Ge3Y (Cmcm) / r2SCAN / volume: 21 Å³/atom
zinc-blende HgSe, Ni_Hg, 1 in every 16 substituted / r2SCAN+rVV10 / substitution energy: 0.5 eV
Nb2V3W3 (Cmmm) / MACE-MPA-0 (machine-learned potential) / bulk modulus: 244 GPa
Co4Ir2MoTa (Amm2), neutral Ir_Mo, 32-atom simulation cell, with respect to the elemental phases / r2SCAN / defect formation energy: 0.6 eV
Y2V2O7 (Fd-3m), Zn substituting for V, 1 in 8 / r2SCAN / lattice constant a: 10.01 Å / mean distance from the doped site to its 6 nearest neighbours: 2.052 Å / change in volume per atom: 0.296 %
AuPtW (P4/nmm) / PET-OMat-S (machine-learned potential) (remark: without LO-TO splitting) / top optical phonon: 205 cm-1
FH2K3 (Immm), Se_F, 1 in every 5 substituted / HSE06 (remark: doubtful: differences from other cells or methods may come from unequal k-meshes, smearings or other settings) / largest spin moment on one atom: 0.725 μB
Al2Ga3P4Sb (R3m) / HISS / computed smallest direct gap: 1.056 eV / hole mass (harmonic mean over directions): 0.228 m_e
In4N3P (P3m1), neutral In vacancy (site 4 of 4), 32-atom cell / r2SCAN / density of states within about 0.4 eV of the Fermi level: 0.253 states/eV per atom
S6Sn5 (010) (C2/m), slab thickness = 11.2 Å / r2SCAN / electron affinity: 4.3 eV
CdS3Zn2 (10-10) (P31m), slab thickness = 11.7 Å / HSE06 / computed band gap: 3.1 eV
chalcopyrite AgGaS2 (I-42d), Se_Ag, 1 in every 8 substituted / r2SCAN / substitution energy: 2.2 eV
CdSTe2Zn2 (010) (Imm2), slab thickness = 12.8 Å / PET-OMAD-S (machine-learned potential) / surface energy: 0.3 J/m2
PTa (I41md), Nb_Ta, 25% Nb-doped / HSE06 / computed gap between filled and empty levels: 0.062 eV
cubic Ca3Cl3P / PET-OMAD-S (machine-learned potential) / volume: 25 Å³/atom; vs measured: volume 26.22 Å³/atom (diffraction)
huntite-type Al3B4O12Y, Ga_B (site 1 of 2), 1 in every 8 substituted / LDA / computed widest gap near the Fermi level: 4.777 eV / computed gap between filled and empty levels: 4.777 eV; vs measured: undoped Al3B4O12Y (R32): optical gap 7.29 eV (vacuum-ultraviolet transmission cutoff)
Ag2S5Sr2Zr (C2/m) / DD-RSH-CAM+SOC / computed widest gap near the Fermi level: 1.470 eV / computed gap between filled and empty levels: 1.470 eV
AgAuMgY (I4/mmm) / r2SCAN+SOC / volume: 21 Å³/atom
Fe2Ni6Pd (001) (C2/m), slab thickness = 21.4 Å / HSE06 / work function: 4.1 eV
Ga2PbBr6 (R3), neutral Cu interstitial, 36-atom cell / HSE06+D3(BJ) / computed widest gap near the Fermi level: 2.275 eV / computed gap between filled and empty levels: 0.000 eV
Heusler Co2FeGa, Zn_Fe, 1 in every 8 substituted / TASK / density of states within about 0.4 eV of the Fermi level: 0.564 states/eV per atom / spin polarisation near the Fermi level: -37.68 % / net spin moment of the cell: 39.29 μB / largest spin moment on one atom: 3.057 μB
cotunnite-type CaF2, Gd_Ca, 1 in every 8 substituted / r2SCAN (remark: doubtful) / computed widest gap near the Fermi level: 4.491 eV; vs measured: undoped CaF2 (fluorite, Fm-3m): band gap 12.0 eV
BMn (100) (Cmcm), slab thickness = 4.4 Å / HSE06 (remark: doubtful: it includes the strain energy of another functional's geometry) / surface energy: 2.6 J/m2
Al5As4InSb2 (P3m1), Hg_Al (site 4 of 5), 1 in every 20 substituted / vdW-DF2 (remark: doubtful: the moment doesn't fit the electron count, so bands are partly filled on this k-mesh) / computed gap between filled and empty levels: 0.000 eV
AuNa2Sn3 (P63/mmc), neutral V_Na (16-fold site), 24-atom simulation cell, with respect to the elemental phases / PBEsol / defect formation energy: 1.2 eV
Cs4BeP2 (R-3m), neutral Cs vacancy (11-fold site), 28-atom cell, from the pure elements / mBEEF / defect formation energy: 1.5 eV
LaRh9Sc2 (100) (C2/m), slab thickness = 4.2 Å / r2SCAN / density of states within about 0.2 eV of the Fermi level: 1.265 states/eV per atom
CoGeNi, thin (10-10)-oriented layer, thickness ≈ 11 Å, indices referred to the ordered cell / LDA / net moment: 0.2 μB/atom
Cr3V (010) (Cmcm), slab thickness = 8.0 Å / PBEsol / density of states within about 0.2 eV of the Fermi level: 0.947 states/eV per atom
Ir2Nb5Ta (P-4m2), neutral Nb_Ir, supercell size: 32 atoms / HSE06 / density of states within about 0.4 eV of the Fermi level: 0.490 states/eV per atom
AuBa2La (P4mm) / PBEsol / bulk modulus: 19 GPa
GeTaV (P-62m) / mBEEF / net moment: 0.4 μB/atom